Within SevenNet-0 (machine-learned potential), AgZn2GaS4 (space group I-42m) is found to have a volume of 21.2 Å³ per atom. Lu2Sc2S4Br3Cl (space group Fmm2) was studied in PET-OMAD-S+D3(BJ) (machine-learned potential), where its volume equals 23.9 Å³ per atom. Within PET-OMAD-S (machine-learned potential), HgZn3Te4 (space group Cm, no. 8) is found to have a volume of 29.6 Å³ per atom. Within PET-OMat-S (machine-learned potential), TiRu4Al3 (space group P4/mmm, no. 123) is found to have a volume of 13.8 Å³ per atom. Within DFT (PBEsol), Cu2CdGeTe4 (space group I-42m, no. 121) is found to have a volume of 27.9 Å³ per atom. Within PET-OMat-S (machine-learned potential), RhAl3S6 (space group R-3, no. 148) (under uniaxial strain of +1.6% in the [0001] direction) is found to have a volume of 18.0 Å³ per atom. CdBi2HfO6 (space group R3) was studied in r²SCAN-L, where its volume equals 14.7 Å³ per atom. Within DFT (PBEsol), AlB2N3 (space group I-4m2, no. 119) (biaxially strained by +0.75% in the (110) plane) is found to have a volume of 7.3 Å³ per atom. scheelite-type YVO4 was studied in DFT (r2SCAN), where its volume equals 11.8 Å³ per atom. Measurements on YVO4 (I41/amd) find a volume of 13.28 Å³/atom (diffraction). BiMoN3 (space group Cmcm) was studied in DFT (r2SCAN), where its volume equals 14.6 Å³ per atom. Within SOGGA11, chalcopyrite ZnSiP2 (biaxially strained by +1% in the (001) plane) is found to have a volume of 19.1 Å³ per atom. Within r²SCAN+D3(BJ)-ATM, Ca2In2S5 (space group P-3m1, no. 164) is found to have a volume of 25.0 Å³ per atom. InAl2Sb3 (space group Imm2, no. 44) was studied in DFT (LDA), where its volume equals 30.0 Å³ per atom. Within DFT (r2SCAN), Li2Ca2BrCl5 (space group P1) is found to have a volume of 24.2 Å³ per atom. Within PET-OMat-S (machine-learned potential), Ru2AlSi (space group Fm-3m, no. 225) (under uniaxial strain of +1% in the [110] direction) is found to have a volume of 13.0 Å³ per atom. In2Al2As3Sb (space group R3m) (+1% uniaxial strain along [1-100]) was studied in DFT (PBEsol), where its volume equals 27.0 Å³ per atom.